Computed values

crystal & space group & method & spin moment of Cu [μB] & measured \\
\hline
tolbachite (copper(II) chloride) & C2/m & rev-vdW-DF2 & 0.46 & ordered moment 0.5 μB (monoclinic layered, for Cu, 2 K, neutron powder diffraction) \\